Computed values

compound  space group  case  theory  remark  result  measured
VZrS3Te  P3m1  -  HSE03  -  largest local magnetic moment (spin contribution) 1.696 μB  -
MgSnO3  Pm-3m  -  GGA-PBEsol  -  lowest zone-center optical phonon frequency (negative if imaginary) -250.0 cm⁻¹  -
PbCaSr2S4  P2/m  -  GGA-PBEsol  -  calculated band gap 2.08 eV  -
Be2Li2PSb  P4mm  -  GGA-PBEsol  -  reciprocal of the direction-averaged inverse hole effective mass 0.270 m_0; Voigt–Reuss–Hill shear modulus 27.09 GPa; VRH-averaged elastic modulus E 69.48 GPa; elastic stiffness constant C11 145.7 GPa; elastic stiffness constant C12 5.78 GPa  -
TmBi2Se4Br  P4/mmm  -  GGA-PBEsol  -  density ρ 7.203 g/cm3; mean distance to the closest neighbouring atom 2.951 Å; lattice parameter along the a axis 4.786 Å; unit-cell edge length c 9.891 Å; average Se-site bond length (4 nearest neighbors) 2.877 Å  -
Al3GaSb3As  R3m  -  B3PW91  -  calculated direct band gap 1.260 eV  -
AlTi2C MAX phase  P6_3/mmc  -  PET-OMat-S (machine-learned potential)  -  mean atomic volume 14.0 Å3/atom  -
AlRhPd2  P4/mmm  -  HISS  -  elastic stiffness constant C13 172.2 GPa; elastic stiffness constant C33 265.2 GPa; elastic stiffness constant C44 86.08 GPa; Poisson's ratio from the Hill-averaged bulk and shear moduli 0.361; aggregate compressional wave velocity VP 5.306 km/s; polycrystalline shear wave velocity 2.476 km/s  -
BeCdSeTe  Pmm2  -  HSE  -  calculated direct band gap 1.827 eV  -
delafossite LaCuO2  R-3m  -  PET-OMAD-S (machine-learned potential)  without LO-TO splitting  highest optical phonon frequency at Γ 626 cm⁻¹  highest zone-centre phonon = 652 cm⁻¹ (3-layer polytype, powder, Raman)
Al3PdSr  I4mm  +3.38% shear deformation between [001] and [110]  GGA-PBEsol  -  lowest zone-center optical phonon frequency (negative if imaginary) 101.8 cm⁻¹  -
Hg2Cd2SeS2Te  Pm  uniaxial [010] strain of -1%  GGA-PBEsol  without LO-TO splitting  highest optical phonon frequency at Γ 264 cm⁻¹  -
InLa2Si2  Immm  -  GGA-PBEsol  -  bulk modulus B 72 GPa  -
TiW4C5  P-6m2  -  r²SCAN-L  -  E_f -0.24 eV atom⁻¹  -
Al2CS  P-4m2  at 6 gigapascals  DFT-LDA  -  calculated direct band gap 1.373 eV  -
Ag2WS4 (silver tungsten sulfide)  I-42m  uniaxial [100] strain of +1%  r²SCAN+rVV10  -  mean atomic volume 24.0 Å3/atom  -
HfTa2C3  Immm  -  MACE-MPA-0 (machine-learned potential)  without LO-TO splitting  highest optical phonon frequency at Γ 659 cm⁻¹  -
PtCo3Al4  P4/mmm  -  SCAN  -  DOS near EF (about ±0.2 eV) 0.279 states/eV per atom  -
CdLiCsO2  C2/m  -  GGA-PBEsol  -  Voigt–Reuss–Hill shear modulus 13.99 GPa; VRH-averaged elastic modulus E 38.28 GPa; Poisson's ratio from the Hill-averaged bulk and shear moduli 0.368; aggregate compressional wave velocity VP 3.476 km/s; polycrystalline shear wave velocity 1.589 km/s  -
Al5GaN3As3  P3m1  -  GGA-PBEsol  -  E_f -0.47 eV atom⁻¹  -
BGaAl3As5  Imm2  -  HSE  -  calculated band gap 1.55 eV  -
Y2C (diyttrium carbide)  P-3m1  -  HSE  -  DOS near EF (about ±0.2 eV) 0.642 states/eV per atom; ⟨vF⟩ 2.624 10⁵ m/s  -
ZnMg3O4  Pm-3m  uniaxial [111] strain of -4.5%  r²SCAN  -  calculated band gap 3.15 eV  -
PbGe3  C2/m  -  r²SCAN  -  mean atomic volume 27.2 Å3/atom  -